Hf2Ta3, (001) film, about 9 Å thick ({433} on the underlying cubic axes), with Zr for the outermost Hf
functional: vdW-DF3-opt1
density of states within about 0.2 eV of the Fermi level: 1.197 states/eV per atom

Mn2FePtNiPd7 [Cm]
functional: HSE06 hybrid DFT
density of states within about 0.4 eV of the Fermi level: 0.353 states/eV per atom
spin polarisation near the Fermi level: -34.33 %
largest spin moment on one atom: 4.372 μB

TaW3S5Se3 [Pm], Mo substituting for W (next to 2 S and 4 Se), 1 in 6
functional: v2-sregTM
density of states within about 0.4 eV of the Fermi level: 0.233 states/eV per atom

Pd₉Te₁₇N [#160]
functional: N12
density of states within about 0.4 eV of the Fermi level: 0.516 states/eV per atom

InNbHf (110) surface [#107], 17.5 Å film
functional: DFT (PBEsol)
work function: 4.50 eV

Ga₂GeO₅ [#58], cadmium-on-gallium substitution (6-fold site), 1 in 8
functional: PBEsol+D3(BJ)
remark: doubtful
net spin moment of the cell: 0.499 μB
largest spin moment on one atom: 0.105 μB

strontium arsenide (010) surface [#71], 11.9 Å film
functional: PET-OMAD-S (machine-learned potential)
surface energy: 0.37 J/m²

LaO₃ [#63]
functional: TM
remark: doubtful: it includes the strain energy of another functional's geometry
energy of formation: -2.25 eV per atom

Ru₅V₄Sc [#123]
functional: DFT (PBEsol)
density of states within about 0.2 eV of the Fermi level: 1.167 states/eV per atom
shear modulus (Hill average): 95.22 GPa
Young's modulus (Hill average): 252.2 GPa
elastic constant C11: 373.8 GPa
elastic constant C12: 169.7 GPa
elastic constant C13: 183.7 GPa

AlGaS₃ [#62]
functional: PET-OMat-S (machine-learned potential)
bulk modulus: 40 GPa

Ni₁₆Cu₂Al₂₇ [#8], middle pair
functional: HISS
density of states within about 0.4 eV of the Fermi level: 0.189 states/eV per atom

M'-yttrium tantalate [#13], tin-on-tantalum substitution, 1 in 4
functional: GAM
calculated widest gap near the Fermi level: 4.069 eV
calculated gap between filled and empty levels: 0.000 eV
measured: YTaO4 (P2/c): optical gap 5.1 eV (at an unstated temperature, from absorption and luminescence, on a powder)